C15 ZrMo2 | vdW-DF-cx | cell volume per atom 18 Å3/atom; vs observed: volume = 17.92 Å³/atom (diffraction)
Sn2SSe (Pmm2, #25), under biaxial strain of +2% in the (001) plane | GGA-PBE | cell volume per atom 27 Å3/atom